Calculated properties

According to rVV10, CdO (P4/nmm) (remark: doubtful) has an electronic DOS in a window of about ±0.4 eV centered on the Fermi energy of 0.130 states/eV per atom.
At the WC level, Ga$_3$Te$_2$S (P-3m1) (P-3m1 ordering, 17% unlike pairs) (remark: doubtful: it includes the strain energy of another functional's geometry) shows an E$_f$ of -0.29 eV atom⁻¹.
According to LAK, Pb$_3$S$_2$Se (P-3m1) (remark: doubtful) has a m$_e$* of 0.19 m₀.
At the PBEsol level, defect chalcopyrite HgGa$_2$Se$_4$ (+1.5% [001] uniaxial strain) shows a mean strain normal to the load axis of -0.580 %.
According to PBE, Ta$_2$SiS (Amm2) has an E$_f$ of -0.21 eV atom⁻¹.
At the PET-MAD-S 1.6 (machine-learned potential) level, ordered HgSe$_{0.75}$Te$_{0.25}$ (Pmm2) shows a volume of 31.2 A^3/atom.
At the PET-OMat-S (machine-learned potential) level, Ga$_2$AlPAs$_2$ (P3m1) shows a C$_{44}$ of 36.50 GPa.
According to PBE+D2, alpha-TiNBr (Pmmn) (-4.5% [001] uniaxial strain) has an E$_{strain}$ of 5.660 meV atom⁻¹ and a uniaxial stress (tension positive) of -2.339 GPa.
According to r2SCAN, MnFeCoPd (P4mm) (remark: doubtful: it includes the strain energy of another functional's geometry) has an E$_f$ of -0.03 eV atom⁻¹.
According to PBE, ordered Sn$_{0.5}$Ge$_{0.5}$ (P6$_3$mc) (remark: doubtful: it includes the strain energy of another functional's geometry) has a ΔE relative to the ZB phase of 16.22 meV atom⁻¹.
At the revPBE level, Ca$_2$RuNbO$_6$ (I4/m) shows a volume of 12.3 A^3/atom.
Experiment gives Au (Fm-3m) a volume of 16.88 Å³/atom (293 K, diffraction). At the BLYP level, body-centered cubic Au shows a volume of 19.0 A^3/atom.
At the PET-MAD-S 1.6 (machine-learned potential) level, Ca$_3$Hf$_3$Ge$_2$C$_2$ (P-4m2) shows a C$_{44}$ of 50.76 GPa, an isotropic Poisson ratio (VRH) of 0.231, a polycrystalline longitudinal sound velocity of 4.999 km/s, a speed of sound (shear waves, polycrystal) of 2.958 km/s and a Debye temperature derived from elastic moduli of 362.5 K.
At the PBE+D3(BJ) level, Pt2SSe3 (P3m1) shows a cell length a of 3.724 angstrom, a c lattice constant of 9.545 angstrom, a density of 9.547 g/cm^3 and an average distance from each atom to its closest neighbor of 2.489 angstrom.
At the PBE+U level, Rb$_2$KMn$_2$F$_7$ (I4/mmm) shows a cell length a of 4.286 angstrom and a c lattice constant of 22.55 angstrom.
According to SevenNet-l3i5 (machine-learned potential), Cs$_2$BiPb$_3$ (R-3m) has a lowest Γ-point phonon frequency excluding acoustic modes (imaginary reported as negative) of -64.36 cm⁻¹.
At the PET-MAD-S 1.6 (machine-learned potential) level, CsCl-type PdIn ((001) biaxial strain, ε = +1%) shows a volume of 17.6 A^3/atom.
Experiment gives NbN (Fm-3m) a Poisson's ratio of 0.26 (sound velocity) and a Debye temperature of 363 K (calorimetric, heat capacity). Experiment gives NbN (hexagonal epsilon-NbN, P63/mmc) a longitudinal speed of sound of 8.77 km/s (ceramic, 300 K, ultrasonic interferometry) and a transverse speed of sound of 4.91 km/s (ceramic, 300 K, ultrasonic interferometry). According to PBE, δ-NbN has an isotropic Poisson ratio (VRH) of 0.323, a polycrystalline longitudinal sound velocity of 7.599 km/s, a speed of sound (shear waves, polycrystal) of 3.889 km/s and a Debye temperature derived from elastic moduli of 587.1 K.
At the HSE06@PBE level, ordered BaHf$_{0.5}$Zr$_{0.5}$O$_3$ (Fm-3m) (+3% [110] uniaxial strain) shows a calculated lowest direct band-gap energy E$_{dir}$ of 4.929 eV.
At the vdW-DF-cx level, AuSn$_8$Sb (C222) shows an electronic DOS in a window of about ±0.2 eV centered on the Fermi energy of 0.466 states/eV per atom.
At the PBE level, Tb$_2$CoGa$_{12}$ (P4/nbm) shows an E$_f$ of -0.35 eV atom⁻¹.
According to PBE, LaYO$_3$ (R3c) (remark: doubtful: it includes the strain energy of another functional's geometry) has an E$_f$ of -3.49 eV atom⁻¹.
At the PBE+D3(BJ) level, WPtS4 (P2/m) shows a density of 7.678 g/cm^3, an average distance from each atom to its closest neighbor of 2.402 angstrom, a cell length a of 5.201 angstrom, a unit-cell edge length b of 3.392 angstrom, a c lattice constant of 6.220 angstrom and an angle β between the conventional lattice vectors a and c of 91.73 deg.
According to PET-OMAD-S (machine-learned potential), Ti2WCN2 (P3m1) has a G$_H$ of 143.7 GPa, a Hill Young's modulus E$_H$ of 366.8 GPa, a C$_{11}$ of 457.8 GPa, a C$_{12}$ of 151.0 GPa, a C$_{13}$ of 209.0 GPa and a C$_{33}$ of 409.3 GPa.
According to PBE+D3(BJ), Tl2La2Sb2O (Imm2) (remark: doubtful: it includes the strain energy of another functional's geometry) has an E$_f$ of -1.10 eV atom⁻¹.
As measured, unstrained SiC (cubic, F-43m) has a smallest direct gap of 6.0 eV (300 K). According to PBEsol, β-SiC (+1.2% shear deformation between [001] and [110]) has a calculated lowest direct band-gap energy E$_{dir}$ of 4.362 eV.
According to rev-vdW-DF2, TiMoTe4 (P-3m1) (-3% biaxial strain in the (0001) plane, other dimensions held) has an average distance from each atom to its closest neighbor of 2.735 angstrom, a shortest center-to-vertex distance in the Mo coordination polyhedron of 2.723 angstrom and a maximum first-shell bond length around molybdenum of 2.723 angstrom.
Measurements on Al (Fm-3m) find a bulk modulus of 75.5 GPa (99.996% purity). According to PBE, hcp Al (P63/mmc) (started as hcp) has an incompressibility of 74 GPa.
At the PET-OMat-S (machine-learned potential) level, ordered GaAs$_{0.8}$Sb$_{0.2}$ (Cm) (+1.5% [010] uniaxial strain) shows an E$_{strain}$ of 1.591 meV atom⁻¹ and a uniaxial stress (tension positive) of 1.340 GPa.
According to r2SCAN, CsKAgSbCl$_6$ (F-43m) has a harmonic average of the effective mass of holes over crystal directions of 0.396 m₀.
According to rev-vdW-DF2, GaB$_2$N$_2$P (Cm) (at 15 gigapascals) has a maximum first-shell bond length around gallium of 1.818 angstrom and a volumetric strain of -18.41 %.
According to PBEsol, ScAlO3 (Cm) has a m$_e$* of 0.71 m₀.